Simulation summary

- Pb2HfTiO6 (space group #225): DFT-PBE (remark: doubtful: it includes the strain energy of another functional's geometry) formation enthalpy -2.43 eV atom⁻¹
- PtCu3 (space group #221), same cell size and shape as PtNi3: DFT-PBEsol density of states within about 0.2 eV of the Fermi energy 0.448 states/eV per atom
- CdGeP2 (cadmium germanium phosphide) (space group #160), -1.5% equibiaxial strain in (0001): DFT-PBEsol calculated energy band gap 0.00 eV; vs expt.: unstrained CdGeP2 (chalcopyrite, I-42d): band gap = 1.72 eV
- Re4S3Se5 (space group Cm): PBE+D3(BJ) formation enthalpy -0.31 eV atom⁻¹
- W2S3Te (space group P3m1): rev-vdW-DF2 density ρ 8.352 g/cc, average nearest-neighbor distance 2.476 angstrom, lattice parameter along the a axis 3.256 angstrom, c-axis length 25.61 angstrom, ⟨d⟩ from the W site to its 6 NNs 2.501 angstrom
- YCo3 (space group R-3m), -1.6% biaxial strain in the (0001) plane: DFT-PBEsol magnetization M 0.78 μB/atom; vs expt.: unstrained YCo3 (R-3m): saturation moment per atom = 0.38 μB (crystalline, average Co moment)
- Ba2SmCu3O7 (SmBCO) (space group #47), -3% equibiaxial strain in (001): DFT-HSE06 calculated energy band gap 0.00 eV
- Nb3TaO8 (space group #21): LAK calculated energy band gap 0.00 eV
- cubic barium tin oxide, -1% strain applied along the [001] axis: DFT-PBE mean atomic volume 14.6 Å3/atom; vs expt.: unstrained BaSnO3 (Pm-3m): volume = 13.87 Å³/atom (diffraction)
- InSn3 (space group #225), -0.8% strain applied along the [111] axis: DFT-r2SCAN (remark: doubtful) average Fermi velocity 11.04 10⁵ m/s
- cristobalite-like boron phosphate: mBJ (remark: doubtful) harmonic average of the effective mass of holes over crystal directions 4.978 m0
- Pb3Nb2SnO9 (space group #99): DFT-PBEsol mean atomic volume 14.4 Å3/atom
- SbBN2 (space group #187): DFT (LDA) formation enthalpy 1.25 eV atom⁻¹
- Sc2PCl3 (space group #123), same cell size and shape as Sc2PBr3: DFT-PBE density of states within about 0.2 eV of the Fermi energy 0.376 states/eV per atom, GH 27.96 GPa, E_Hill 66.70 GPa, elastic modulus C11 91.34 GPa, elastic modulus C12 20.64 GPa, elastic modulus C13 1.23 GPa
- InGaTe3 (space group P63/mmc): MACE-MPA-0 (machine-learned potential) mean atomic volume 32.7 Å3/atom
- LiAlO2 (lithium aluminum oxide) (space group #156): DFT (LDA) formation enthalpy -2.80 eV atom⁻¹; vs expt.: LiAlO2 (phase not stated): formation enthalpy = -1190 kJ/mol, or -3.083 eV/atom (298 K)